| compound | space group | system | functional | average volume per atom [Å^3/atom] | experiment |
|---|---|---|---|---|---|
| Rb2Sc6S9 | P-31m | - | r2SCAN meta-GGA | 23 | - |
| La3ThW6O24 | P1 | - | HSE06 hybrid DFT | 15 | - |
| BiTcO5 | P212121 | - | r2SCAN meta-GGA | 18 | - |
| Co15Pt5Cu3Ge | P-3m1 | - | r2SCAN meta-GGA | 12 | - |
| KPd2 | Cmcm | - | r2SCAN meta-GGA | 23 | - |
| niobium dioxide (NbO2) | I41/amd | - | r2SCAN meta-GGA | 12 | NbO2 (I41/a): volume 11.69 Å³/atom (diffraction) |
| tricalcium tungstate (Ca3WO6) | R3 | - | r2SCAN meta-GGA | 13 | Ca3WO6 (P21/c): volume 12.91 Å³/atom (diffraction) |
| PbZnH6F12 | R-3 | - | r2SCAN+rVV10 | 12 | - |
| Nb5Ge3 | P4mm | - | r2SCAN meta-GGA | 17 | - |
| Mg4Re2Te3O20 | P-3 | - | r2SCAN+rVV10 | 12 | - |
| sodium oxalate (Na2C2O4) | P-1 | - | r2SCAN+rVV10 | 12 | Na2C2O4 (P21/c): volume 11.92 Å³/atom (295 K, diffraction) |
| NaMg3Ti7SiO16 | P1 | - | r2SCAN+U | 11 | - |
| InB3P4 | I-42m | - | r2SCAN meta-GGA | 15 | - |
| RuNbO4 | P21/c | - | r2SCANh | 11 | - |
| Ge2Si3 | P41212 | - | r2SCAN+rVV10 | 21 | - |
| Zn2Fe7O12 | I41/amd | - | r2SCAN+U | 11 | - |
| zircon-type holmium orthovanadate | - | - | r2SCAN+rVV10 | 13 | volume 12.98 Å³/atom (diffraction) |
| YMnBi2 | P4/nmm | - | r2SCAN meta-GGA | 26 | - |
| Ba2PbTiO6 | Pc | - | r2SCAN meta-GGA | 14 | - |
| AcRh2Sn | Cmcm | - | r2SCAN meta-GGA | 23 | - |
| NaBiNiWO6 | Pc | - | r2SCANh | 12 | - |
| NaReO4 | I41/a | - | r2SCAN meta-GGA | 14 | - |
| ZrCoNiAl | F-43m | - | r2SCAN meta-GGA | 14 | - |
| HgTe | F-43m | - | r2SCAN+rVV10 | 35 | volume 33.70 Å³/atom (diffraction) |
| Gd3CuO6 | P-1 | - | r2SCAN meta-GGA | 13 | - |
| BiW2Se3SBr2Cl | C2 | - | HSEsol | 26 | - |
| KBa3Cu8S8 | Pm | - | r2SCAN meta-GGA | 20 | - |
| erbium aluminate perovskite | - | - | r2SCAN0 | 10 | - |
| BaTh2N3 | P-3m1 | no spin | r2SCAN meta-GGA | 19 | - |
| Li3Rh4AgCd4Sn4 | P-43m | - | r2SCAN+rVV10 | 17 | - |
| nickel (Ni) | - | no spin | r2SCAN meta-GGA | 10 | Ni (Fm-3m): volume 10.94 Å³/atom (diffraction) |
| antimony pentoxide (Sb2O5) | C2/m | - | HSE06 hybrid DFT | 12 | Sb2O5 (C2/c): volume 11.37 Å³/atom (diffraction) |